{"compound": "TiO2-II", "space_group": "Pbcn", "system": "+1% uniaxial strain along [010]", "method": "PBEsol", "unit cell dimension a [Å]": 4.522, "lattice constant b [Å]": 5.553, "c [Å]": 4.876, "mass per unit volume [g/cm³]": 4.332, "average nearest-neighbor distance ⟨dNN⟩ [Å]": 1.871, "shortest O–X distance (X in the first shell) [Å]": 1.871, "experiment": "TiO2 (Pbcn): a = 4.531, b = 5.501, c = 4.906 Å (powder, on the paper's own axes); unstrained TiO2 (columbite TiO2-II, Pbcn): density = 4.33 g/cm³"}
{"compound": "Sn3SSe5", "system": "freestanding sheet, both in-plane lattice constants changed by +1%", "method": "GLLB-SC", "remark": "doubtful", "electron effective mass [mₑ]": 0.35}
{"compound": "wurtzite boron nitride", "method": "rev-vdW-DF2", "K0 [GPa]": 378, "experiment": "bulk modulus = 400 GPa (wurtzite, 300 K)"}
{"compound": "GeMo2SnTe6", "space_group": "R3", "system": "biaxially strained by -1.5% in the (0001) plane", "method": "rev-vdW-DF2", "average volume per atom [Å^3/atom]": 29}